{"formula": "Pd₆CuGa₅", "sg": "P2/m", "case": "(001) surface plane, 12.3 Å film", "xc": "r2SCAN", "surface energy γ [J m⁻²]": 1.0}
{"formula": "Zr₂N₂O", "sg": "Immm", "case": "substitutional vanadium impurity at the Zr site, under +3% of biaxial strain in the (100) plane (on the ordered crystal's own axes), 25% V", "xc": "DD-RSH-CAM", "remark": "doubtful", "computed largest gap near E_F [eV]": 3.349, "computed energy of the lowest unoccupied state relative to the highest occupied state [eV]": 3.349}
{"formula": "Au5Zn4Ge", "sg": "P4/mmm", "case": "(110) surface, 9.1 Å film", "xc": "optPBE-vdW", "work function [eV]": 4.9}
{"formula": "In₅AlP₄Sb₂", "sg": "P1", "case": "substitutional Ge impurity at the P site (site 2 of 4), 1 in 8", "xc": "SG4", "ΔE_sub [eV]": 1.1}
{"formula": "LaZnPO", "sg": "P4/nmm", "case": "(100) surface plane, 10.0 Å film", "xc": "PBEsol", "ionization energy [eV]": 3.9}
{"formula": "Sc₅RhPd₄", "sg": "P4/mmm", "case": "(101) surface plane, 12.8 Å film", "xc": "PBEsol", "remark": "doubtful: the k-mesh, or the interpolation on it, may be too coarse", "DOS near E_F (about ±0.2 eV) [states/eV per atom]": 0.608}
{"formula": "ordered Ge₀.₁₂₅Si₀.₈₇₅", "sg": "Pmma", "case": "neutral Si-on-Ge antisite, 32-atom cell", "xc": "evGW0@PBEsol", "computed largest gap near E_F [eV]": 0.756, "computed energy of the lowest unoccupied state relative to the highest occupied state [eV]": 0.756}
{"formula": "CsMnF₄", "sg": "P4/n", "case": "substitutional Cd impurity at the Mn site, 1 in 4", "xc": "r2SCAN", "total spin moment m_s of the cell [μ_B]": 11, "maximum atom-resolved spin moment [μ_B]": 3.329}
{"formula": "TiSi₂C₃", "sg": "Imm2", "xc": "PET-OMat-S+D3(BJ) (machine-learned potential)", "lowest optical-branch frequency at the BZ center (negative for an imaginary mode) [cm-1]": 201.5}
{"formula": "MoRuAl", "sg": "I4mm", "case": "(110) surface, 8.3 Å film", "xc": "BEEF-vdW", "work function [eV]": 4.8}
{"formula": "AcOH", "sg": "F4̄3m", "case": "substitutional As impurity at the O site, 1 in 8", "xc": "B3LYP", "computed largest gap near E_F [eV]": 2.654, "computed energy of the lowest unoccupied state relative to the highest occupied state [eV]": 0.768, "total spin moment m_s of the cell [μ_B]": 1, "maximum atom-resolved spin moment [μ_B]": 0.348}
{"formula": "Na2PtSe2", "sg": "Cmc21", "case": "(100) surface, 7.4 Å film", "xc": "rev-vdW-DF2", "EA [eV]": 3.5}
{"formula": "pyrochlore gadolinium stannate", "case": "substitutional Si impurity at the O site (next to 4 Gd), 1 in 28", "xc": "HSE06", "computed largest gap near E_F [eV]": 1.259, "computed energy of the lowest unoccupied state relative to the highest occupied state [eV]": 1.230, "total spin moment m_s of the cell [μ_B]": 58, "maximum atom-resolved spin moment [μ_B]": 6.952, "experiment": "undoped Gd2Sn2O7 (Fd-3m): band gap = 4.9 eV (experimental value quoted from Pei et al.)"}
{"formula": "Ru2Cl5I", "sg": "Amm2", "case": "neutral Xe interstitial, 32-atom cell", "xc": "HISS", "remark": "doubtful: the result may owe much to the strain of another method's geometry", "DOS near E_F (about ±0.4 eV) [states/eV per atom]": 0.120}
{"formula": "YScAg₄", "sg": "Cmmm", "case": "(100) surface plane, 5.1 Å film", "xc": "MACE-MPA-0 (machine-learned potential)", "surface energy γ [J m⁻²]": 0.9}
{"formula": "AgGa₃As₂Se₂", "sg": "P4̄m2", "xc": "HSE06", "computed largest gap near E_F [eV]": 0.978, "computed energy of the lowest unoccupied state relative to the highest occupied state [eV]": 0.978}
{"formula": "ordered Ga₀.₈Al₀.₂As", "sg": "Cm", "case": "(010) surface plane, 8.1 Å film", "xc": "r2SCAN", "ionization energy [eV]": 5.3}
{"formula": "Ge₇S₃Se₄", "sg": "Cm", "case": "neutral Se-on-S antisite (site 1 of 3), 42-atom cell, from the pure elements", "xc": "r2SCAN", "remark": "doubtful: it includes the strain energy of another functional's geometry", "formation enthalpy [eV]": 0.1}
{"formula": "Rb₂SrSnTe₄", "sg": "I4̄2m", "xc": "SevenNet-0 (machine-learned potential)", "elastic stiffness constant C11 [GPa]": 22.36, "elastic stiffness constant C12 [GPa]": 2.53, "elastic stiffness constant C13 [GPa]": 6.60, "elastic stiffness constant C33 [GPa]": 27.63, "elastic stiffness constant C44 [GPa]": -2.07}
{"formula": "FrCdP", "sg": "P4/nmm", "case": "(101) surface plane, 8.0 Å film", "xc": "r2SCAN", "ionization energy [eV]": 3.4}
{"formula": "La₆PdPt₃Ge₄", "sg": "C2", "xc": "PET-MAD-S 1.6 (machine-learned potential)", "G_Hill [GPa]": 22.42, "Young's modulus (Voigt–Reuss–Hill average) [GPa]": 59.73, "max. Γ phonon freq. (computed cell) [cm-1]": 202.0, "energy relative to the composition-weighted average of La₃Pd₂Ge₂ and La₃Pt₂Ge₂ in their Immm forms [meV per atom]": 0.501, "polycrystalline Poisson's ratio ν (Hill average)": 0.332, "polycrystalline P-wave velocity [km s⁻¹]": 3.239}
{"formula": "Ta₂Mn₃Ni", "sg": "P6₃/mmc", "xc": "r2SCAN", "DOS near E_F (about ±0.4 eV) [states/eV per atom]": 0.871}
{"formula": "Ti₅TaAl₂C₄", "sg": "P3̄m1", "xc": "N12", "DOS near E_F (about ±0.4 eV) [states/eV per atom]": 0.365}
{"formula": "Sr3BeN2O", "sg": "P4/mmm", "case": "Li substituting for Be, 1 in 4", "xc": "WC", "remark": "doubtful: the moment doesn't fit the electron count, so bands are partly filled on this k-mesh", "total spin moment m_s of the cell [μ_B]": 0.556, "maximum atom-resolved spin moment [μ_B]": 0.116}